Task: estimate the r2SCAN+U+rVV10 result for monoclinic TiVO4(OH) (P21/c, No. 14).
Answer: density 3.25 g/cm³ and energy above competing phases 4 meV/atom

Q: What does r²SCAN give for monoclinic SnSi2O6 (C2, No. 5)?
A: The magnetic moment is 0.00 μB per atom.

Q: What does r²SCAN give for rhombohedral BaSnF6 (barium hexafluorostannate) (R-3, No. 148)?
A: The bulk modulus is 43 GPa.

Task: estimate the r²SCAN result for monoclinic Mo2Pd (P21/m, No. 11).
Answer: magnetic moment 0.00 μB per atom

Task: estimate the r²SCAN result for hexagonal ZrN (zirconium nitride) (P63/mmc, No. 194).
Answer: bulk modulus 258 GPa
Experimentally, ZrN (Fm-3m) has a bulk modulus of 216 GPa (single crystal, from measured single-crystal elastic constants).

Task: estimate the RPBE result for tetragonal TiPt2Cd(112) surface (I4/mmm, No. 139).
Answer: adsorption energy of H by RPBE -0.05 eV

Task: estimate the r²SCAN result for tetragonal W9As (P4/nmm, No. 129).
Answer: magnetic moment 0.00 μB per atom

Q: What does r²SCAN give for Ni4GeSi7 (P-43m)?
A: The shear modulus is 54 GPa and the Young's modulus is 146 GPa.

Task: estimate the r²SCAN result for TiTaN3 (R-3).
Answer: density 8.16 g/cm³, energy above competing phases 145 meV/atom and cohesive energy 6.73 eV/atom

Q: What does r²SCAN give for rhombohedral Sc5Ta2C6F2 (R-3m, No. 166)?
A: The calculated band gap is 0.00 eV.

Q: What does r2SCAN+rVV10 give for trigonal Ca3MgSnTe5 (P3m1, No. 156)?
A: The formation energy is -1.34 eV per atom.

Task: estimate the r²SCAN result for orthorhombic SrRhGe3(131) surface (Cmmm, No. 65) (remark: on (131), next to Rh).
Answer: barrier to splitting adsorbed H2 in r2SCAN 0.00 eV, energy of H2's fragments side by side in r2SCAN -0.61 eV and transition-state energy for splitting H2 in r2SCAN -0.46 eV

Q: What does r2SCAN+rVV10 give for the (10-17) surface of Pb2BiTe4 (R-3m)?
A: The work function is 4.25 eV.

Task: estimate the r2SCAN+U result for tetragonal FeSc4V3O16 (P-4m2, No. 115).
Answer: magnetic moment 0.00 μB per atom

Q: What does r2SCAN+U+rVV10 give for monoclinic Cs2Ti2O5 (cesium dititanate) (C2/m, No. 12)?
A: The volume is 17.7 Å³ per atom.

Task: estimate the r²SCAN result for orthorhombic Ga10Si2O19(021) surface (Cmc21, No. 36).
Answer: surface energy 0.91 J/m²

Task: estimate the HSE06, as a correction to r2SCAN+rVV10 result for monoclinic Hg2SO3F4(100) surface (P21/c, No. 14).
Answer: ionisation energy by HSE06 at the most stable face 9.29 eV and electron affinity by HSE06 6.14 eV

Task: estimate the r2SCAN+rVV10 result for rhombohedral HgGeF6 (R-3, No. 148).
Answer: formation energy -2.31 eV per atom

Task: estimate the derived from HSE06, and from the study of self-trapping (r2SCAN, with the carrier's self-interaction removed), with any spin-orbit correction result for triclinic Li2Ba2(O2)3 (P-1, No. 2).
Answer: calculated band gap, with any spin-orbit shift, less the depth of the self-trapped hole's level 1.58 eV

Q: What does r²SCAN give for ZrTi2O6 (Pnma)?
A: The bulk modulus is 233 GPa.

Task: estimate the HSE06 result for Li23N8H (Pmn21).
Answer: formation energy -0.38 eV per atom

Task: estimate the r²SCAN result for triclinic GdHg16Be3PSe19(10-1) surface (P1, No. 1).
Answer: surface energy 0.26 J/m²

Q: What does r²SCAN give for tetragonal Sc2HfTiIr4 (P4/mmm, No. 123)?
A: The calculated band gap is 0.00 eV.

Task: estimate the r2SCAN+rVV10 result for the (010) surface of NaSn6Ge24MoTe32 (Cm) (remark: perhaps lowered by a distortion).
Answer: surface energy 0.45 J/m²

Q: What does r²SCAN give for orthorhombic BaLaGe2(001) surface (Pmmn, No. 59)?
A: The surface energy is 0.23 J/m².

Q: What does r²SCAN give for the (01-1) surface of Bi12PdTa3O27F (P1) (remark: may be polar)?
A: The surface energy is 0.65 J/m².

Task: estimate the r²SCAN result for triclinic Bi11PtTa3MoO28 (P1, No. 1).
Answer: magnetic moment 0.00 μB per atom

Q: What does r2SCAN, from the Fermi surface give for monoclinic WRe2Rh3 (P2/c, No. 13)?
A: The mean plasma frequency is 5.45 eV.

Q: What does r²SCAN give for tetragonal Bi4TiSi2O12 (I-42d, No. 122)?
A: The density is 6.54 g/cm³, the energy above competing phases is 24 meV/atom and the cohesive energy is 5.20 eV/atom.

Task: estimate the r²SCAN result for orthorhombic TiTa11WSi3B14 (Pmmn, No. 59).
Answer: Young's modulus 530 GPa

Task: estimate the r²SCAN result for FeIrSn (F-43m).
Answer: largest atomic moment 3.19 μB, magnetisation 0.63 T, size of the spin polarisation at Fermi level 65 % and lead of parallel spins over the best other order 125 meV per magnetic atom

Task: estimate the r²SCAN result for cubic Hf3Os4Sn (Im-3m, No. 229).
Answer: volume 16.9 Å³ per atom